Computed values

Calculations on the (110) surface of SrZnTi2O6 (C2/c) (ending in O over Sr, from the bulk band edges) with r2SCAN yield an E_vac − E_CBM of 2.46 eV.
Calculations on the (101) facet of tetragonal CdMgGe2As4 (I-4, No. 82) (outermost layer a half layer of As, subsurface Mg, from the bulk band edges) with HSE06 yield an E_vac − E_CBM of 3.74 eV.
Calculations on the (01-12) surface of CdS (R3m) (ending in half a plane of S over Cd and Cd, from the bulk band edges) with r2SCAN+rVV10 yield an E_vac − E_CBM of 5.02 eV. In experiments on CdS (P63mc), the electron affinity is 4.8 eV (single crystal, photoemission).
Calculations on the (201) surface of SnWO4 (P213) (ending in O over O, Sn (out of SnO), O (out of SnO) and SnW, from the bulk band edges) with HSE06 yield an E_vac − E_CBM of 2.50 eV.
With r2SCAN+U, we obtain for the (100) facet of monoclinic titanium tungsten oxide (TiWO4) (P2/m, No. 10) (outermost layer O, subsurface 2 O and Ti2W, from the bulk band edges) an E_vac − E_CBM of 5.01 eV.
Calculations on the (010) facet of monoclinic magnesium zinc telluride (Mg2ZnTe3) (Cc, No. 9) (outermost layer MgZnTe2, subsurface MgTe, from the bulk band edges) with r2SCAN+rVV10 yield an E_vac − E_CBM of 3.32 eV.
With r2SCAN+U, we obtain for the (100) facet of triclinic Ca3Cr3P4O16 (P-1, No. 2) (outermost layer Ca, subsurface O, from the bulk band edges) an E_vac − E_CBM of 1.47 eV.
Calculations on the (110) surface of InAlN2 (Pna21) (ending in In over N, from the bulk band edges) with r2SCAN yield an E_vac − E_CBM of 3.69 eV.
With HSE06, we obtain for the (11-1) surface of Cu2Ga2Te3S (C2) (ending in GaTe over Te, from the bulk band edges) an E_vac − E_CBM of 3.89 eV.
With r2SCAN+rVV10, we obtain for the (011) facet of monoclinic HgC4N3H5Cl2 (P21/m, No. 11) (outermost layer Cl (out of HCl2), subsurface Hg, from the bulk band edges) an E_vac − E_CBM of 3.83 eV.
Calculations on the (121) facet of orthorhombic lanthanum aluminum oxide (LaAlO3) (Imma, No. 74) (outermost layer 2 O, subsurface O, from the bulk band edges) with r2SCAN yield an E_vac − E_CBM of 2.50 eV.
With r2SCAN, we obtain for the (10-11) surface of Sr6Rh5O15 (R32) (ending in 2 O over Sr, from the bulk band edges) an E_vac − E_CBM of 4.14 eV.
With r2SCAN+U, we obtain for the (100) facet of orthorhombic GaFeO3 (Pna21, No. 33) (outermost layer 3 O, subsurface Fe2Ga2O3, from the bulk band edges) an E_vac − E_CBM of 4.61 eV.
With r2SCAN+rVV10, we obtain for the (001) facet of triclinic C7H7NO5U (P-1, No. 2) (outermost layer 2 H, subsurface H, from the bulk band edges) an E_vac − E_CBM of 3.69 eV.
Calculations on the (100) facet of orthorhombic barium zinc fluoride (BaZnF4) (Cmc21, No. 36) (outermost layer BaZnF4, subsurface BaZnF4, from the bulk band edges) with r2SCAN yield an E_vac − E_CBM of 1.08 eV.
With r2SCAN, we obtain for the (10-11) facet of hexagonal cerium aluminum titanium sulfide (Ce3AlTiS7) (P63, No. 173) (outermost layer a half layer of S, subsurface Ce and Ti, from the bulk band edges) an E_vac − E_CBM of 3.61 eV.
Calculations on the (001) surface of SiTe2 (I-42d) (ending in Si over 2 Te, from the bulk band edges) with r2SCAN+rVV10 yield an E_vac − E_CBM of 4.51 eV.
With HSE06, we obtain for the (110) surface of BiF5 (I4/m) (ending in F over F and BiF, from the bulk band edges) an E_vac − E_CBM of 8.13 eV.
With HSE06, we obtain for the (110) facet of orthorhombic ruthenium silicide (Ru2Si3) (Pbcn, No. 60) (outermost layer Si, subsurface Si and 2 Ru, from the bulk band edges) an E_vac − E_CBM of 3.85 eV.
With r2SCAN, we obtain for the (110) facet of orthorhombic calcium bismuth oxide (Ca2Bi2O7) (Imma, No. 74) (outermost layer a half layer of O, subsurface O and 2 O, from the bulk band edges) an E_vac − E_CBM of 6.19 eV.
Calculations on the (001) facet of orthorhombic Sc-Nb-Co-Bi compound ScNbCo2Bi2 (Pmn21, No. 31) (outermost layer Co, subsurface NbBi, from the bulk band edges) with r2SCAN yield an E_vac − E_CBM of 3.06 eV.
Calculations on the (010) facet of monoclinic CdCu2GeSeS3 (Cm, No. 8) (outermost layer a half layer of CuS, subsurface CdGeSeS, from the bulk band edges) with HSE06 yield an E_vac − E_CBM of 4.82 eV.
Calculations on the (001) surface of Hg(NO3)I (Pnma) (ending in I over 2 O, from the bulk band edges) with HSE06 yield an E_vac − E_CBM of 3.73 eV.
Calculations on the (0001) facet of rhombohedral Bi2Se3 (outermost layer Se, subsurface Bi, from the bulk band edges) with HSE06 yield an E_vac − E_CBM of 5.06 eV.
Calculations on the (21-34) surface of BaSrSeS (R3m) (ending in BaSrSeS over BaSrSeS, from the bulk band edges) with r2SCAN+rVV10 yield an E_vac − E_CBM of 2.22 eV.
Calculations on the (110) facet of monoclinic Bi2P4O13 (C2/c, No. 15) (outermost layer 2 O, subsurface Bi2O4, from the bulk band edges) with r2SCAN yield an E_vac − E_CBM of 2.67 eV.
Calculations on the (010) facet of monoclinic Bi2Ba2O2S3 (C2/m, No. 12) (outermost layer Bi2Ba2O2S3, subsurface Bi2Ba2O2S3, from the bulk band edges) with r2SCAN+rVV10 yield an E_vac − E_CBM of 2.54 eV.
Calculations on the (30-1) facet of monoclinic Cd2OS (Cm, No. 8) (outermost layer CdOS (out of CdO2S2), subsurface Cd, from the bulk band edges) with r2SCAN yield an E_vac − E_CBM of 5.66 eV.
Calculations on the (120) facet of betaII-FeLi2SiO4 (outermost layer Li, subsurface FeO, a half layer of O and LiO, from the bulk band edges) with HSE06 yield an E_vac − E_CBM of 0.89 eV.
With HSE06, we obtain for the (10-1) facet of monoclinic ZnC4N2S4O8F12 (P21/c, No. 14) (outermost layer F (out of OF), subsurface F (out of NF), C, F, O, SF, O, N (out of NF), CF, O (out of OF), F, O, S, Zn, S, O, F, OF, CF, NF, C, O, F, SF, O, O, SF, F, O, C, NF, CF, OF and F, from the bulk band edges) an E_vac − E_CBM of 1.39 eV.
With r2SCAN, we obtain for the (001) facet of T′-CuNd2O4 (outermost layer a half layer of CuO2, subsurface Nd, from the bulk band edges) (remark: 4f levels left out) an E_vac − E_CBM of 5.94 eV.
With HSE06, we obtain for the (14-50) facet of rhombohedral barium tin fluoride (BaSnF6) (R-3, No. 148) (outermost layer F (out of BaSnF2), subsurface a half layer of F, a half layer of F, BaSnF (out of BaSnF2) and 2 F, from the bulk band edges) an E_vac − E_CBM of 3.32 eV.